tetragonal Ba2GaNbO6 [P4/mmm]
functional: DFT-PBEsol
theoretical largest energy gap near the Fermi level: 0.638 eV
theoretical occupied-unoccupied gap: 0.638 eV

orthorhombic BeSiN2 [Pna21], Cr substituting for Si, 1 in 8
functional: DSH
theoretical largest energy gap near the Fermi level: 5.298 eV
theoretical occupied-unoccupied gap: 5.298 eV
net spin magnetization integrated over the cell: 2 μ_B
highest spin magnetic moment among all atomic sites: 1.876 μ_B

tetragonal KTlSe2 [I4/mcm], lead-for-thallium substitution, 1 in 8
functional: DFT-r2SCAN
theoretical largest energy gap near the Fermi level: 0.622 eV
theoretical occupied-unoccupied gap: 0.000 eV

hexagonal gallium(II) sulfide, cadmium-for-gallium substitution, 1 in 16
functional: PBE0
theoretical largest energy gap near the Fermi level: 1.756 eV
highest spin magnetic moment among all atomic sites: 0.129 μ_B
lab value: undoped GaS (beta polytype, hexagonal, P63/mmc): band gap 2.53 eV (300 K, photomodulated reflectance)

β-digallium triselenide, scandium-for-gallium substitution (site 2 of 2), 1 in 20
functional: DFT-HSE06
theoretical largest energy gap near the Fermi level: 2.178 eV
theoretical occupied-unoccupied gap: 2.178 eV
lab value: undoped Ga2Se3 (β, Cc): band gap 1.96 eV (300 K, indirect, electroabsorption)

ZnAl2SeTe3 [P1], Ga substituting for Al (site 2 of 2), 25% Ga
functional: DFT-HSE06
theoretical largest energy gap near the Fermi level: 1.996 eV
theoretical occupied-unoccupied gap: 1.996 eV

γ-tellurium dioxide, cobalt-for-tellurium substitution, 1 in 8
functional: DFT-HSE06
theoretical largest energy gap near the Fermi level: 1.808 eV
theoretical occupied-unoccupied gap: 1.808 eV
net spin magnetization integrated over the cell: 5 μ_B
highest spin magnetic moment among all atomic sites: 3.150 μ_B
lab value: undoped TeO2 (α, P41212): optical gap 3.75 eV

HfZr2S3Se3, free-standing 2D crystal
functional: DFT-r2SCAN
theoretical largest energy gap near the Fermi level: 1.148 eV
theoretical occupied-unoccupied gap: 1.148 eV